| compound | space group | case | functional | remark | result | observed |
|---|---|---|---|---|---|---|
| orthorhombic MgCd₂ZnSe₄ | Imm2 | - | r2SCAN | - | energy of formation -0.9 eV per atom | - |
| CdAl2HfO6 | P-3m1 | -1.5% biaxial strain in the (0001) plane | HSE06@PBE | - | calculated smallest direct gap 3.416 eV | - |
| AuCuFe2P2 | P-4m2 | on the lattice of AuCuFe2As2 | PBE | - | net moment 0.7 μB per atom | - |
| hexagonal ScNbFe₄ | P6̄m2 | - | revPBE | doubtful: it includes the strain energy of another functional's geometry | energy of formation -0.2 eV per atom | - |
| trigonal Ge₂As₂Te₅ | P3̄m1 | +1.2% biaxial strain in the (0001) plane | rev-vdW-DF2 | - | energy relative to the unstrained cell 2.073 meV/atom; mean in-plane stress, positive in tension 0.955 GPa | - |
| orthorhombic PtSn₄ | Ccce | - | optB88-vdW | - | calculated band gap 0.0 eV | band gap 0 eV (orthorhombic PtSn4 type, metallic, no gap) |
| hexagonal stannic oxide (SnO₂) | P6₂22 | - | rigid-ion Morse (force field) | - | volume 24 Å³ per atom | SnO2 (P42/mnm): volume 11.91 Å³/atom (diffraction) |
| rhombohedral BaZr₃O₆ | R32 | at 10 GPa | PBEsol | - | lattice constant a 5.898 Å; lattice constant c 12.77 Å; density 6.566 g/cm³; mean distance to the nearest neighbour 2.096 Å; shortest distance from O to its first shell of neighbours 2.019 Å; longest distance from O to its first shell of neighbours 2.223 Å | - |